PBE gives IrCo (space group P6$_{3}$/mmc) (+3.6% (0001) biaxial strain) (remark: not the ground state) a volume of 13.6 Å3/atom.

LDA gives Pb$_{3}$S$_{2}$Se (space group P$\bar{3}$m1) (+0.8% (0001) biaxial strain) a volume of 26.1 Å3/atom.

PBEsol predicts that Cr2WMoN4 (space group Pmm2) (+1.5% biaxial strain in the (001) plane) has a volume of 9.3 Å3/atom.

PBE predicts that Hf6TaB7 (space group C2/m) has a volume of 13.8 Å3/atom.

r2SCAN+D3(BJ) gives Ga$_{4}$As$_{3}$P (space group Cm) (-2% (001) biaxial strain) a volume of 21.4 Å3/atom.

PBEsol gives InAl$_{2}$Sb$_{2}$As (space group Imm2) a volume of 28.7 Å3/atom.

PBEsol gives Hf$_{2}$NbO$_{6}$ (space group P$\bar{3}$m1) a volume of 10.5 Å3/atom.

PBE predicts that Li$_{4}$PH (space group I4$_{1}$/a) has a volume of 14.2 Å3/atom.

GFN1-xTB (tight binding) predicts that InB$_{3}$N$_{4}$ (space group Pmm2) (external pressure of 1.5 GPa) (remark: doubtful: it relaxed to a cell whose proportions differ from the given one's by over 8%) has a volume of 10.4 Å3/atom.

vdW-DF-C09 gives BiSeS (space group C2/m) a volume of 25.2 Å3/atom.

PBEsol gives VNb2WC4 (space group Pmm2) a volume of 10.5 Å3/atom.

MACE-MPA-0 (machine-learned potential) predicts that KNbS$_{3}$ (space group R3m) has a volume of 24.3 Å3/atom.

LDA gives Li$_{2}$GeWO$_{6}$ (space group R$\bar{3}$) (+2.4% (10$\bar{1}$0) biaxial strain) a volume of 9.7 Å3/atom.

As measured, NiSi2 (Fm-3m) has a volume of 13.17 Å³/atom (diffraction). LDA predicts that NiSi$_{2}$ (space group Fm$\bar{3}$m) has a volume of 12.7 Å3/atom.

optB88-vdW gives AlNbC$_{2}$ (space group P6$_{3}$mc) a volume of 13.3 Å3/atom.

PET-MAD-S 1.6 (machine-learned potential) predicts that CdZnTe2 (space group P-4m2) has a volume of 31.7 Å3/atom.